Computed values

Task: estimate the LDA result for Cu$_{4}$In$_{7}$Sn (P-43m).
Answer: density of states N(E) averaged over approximately E$_{F}$ ± 0.4 eV 0.300 states/eV per atom

Task: estimate the PW91 result for W3MoO12 (I4mm) (+1.2% biaxial strain in the (001) plane) (remark: doubtful: the gap is so narrow that the bands may be inverted).
Answer: harmonic average of the effective mass of holes over crystal directions 1.671 m₀

Q: What does GGA-PBEsol give for Sn$_{2}$BiTaO$_{6}$ (Pmm2) (remark: doubtful)?
A: The harmonic average of the effective mass of holes over crystal directions is 1.309 m₀.

Task: estimate the GGA-PBEsol result for Ni3Si (Fm-3m).
Answer: volume 10.5 Å^3/atom

Q: What does LDA give for Ga$_{3}$Al$_{3}$As$_{5}$Sb (P3m1)?
A: The compression modulus is 69 GPa.

Task: estimate the r²SCAN result for wurtzite beryllium selenide (P6$_{3}$mc).
Answer: volume 17.3 Å^3/atom

Task: estimate the GGA-PBE result for AsTaO$_{4}$ (Cmmm) (same cell size and shape as SbTaO$_{4}$).
Answer: avg. NN distance r$_{NN}$ 2.075 Å and average distance from the As site to its 6 nearest neighbors 2.254 Å

Task: estimate the GGA-PBEsol result for ordered Sr$_{0.5}$Ca$_{0.5}$TiO$_{3}$ (P4mm) (same cell size and shape as SrPbTi$_{2}$O$_{6}$) (remark: without LO-TO splitting).
Answer: ω$_{max}$(Γ) 803 cm-1

In experiments on Cu (Fm-3m), the volume is 11.58 Å³/atom (diffraction).
Q: What does GGA-PBE give for face-centered cubic copper?
A: The volume is 12.0 Å^3/atom.

Task: estimate the SevenNet-l3i5+D3(BJ) (machine-learned potential) result for Cs2YAsSe (P-6m2).
Answer: minimum optical phonon frequency ω$_{min}$ at the Γ point (imaginary modes negative) 16.25 cm-1

Task: estimate the GGA-PBE result for AuCu3-type Pd$_{3}$Mg (remark: without LO-TO splitting).
Answer: ω$_{max}$(Γ) 246 cm-1

Q: What does GGA-PBE give for Hg₂AsBr (P3m1)?
A: The density of states N(E) averaged over approximately E$_{F}$ ± 0.2 eV is 0.147 states/eV per atom.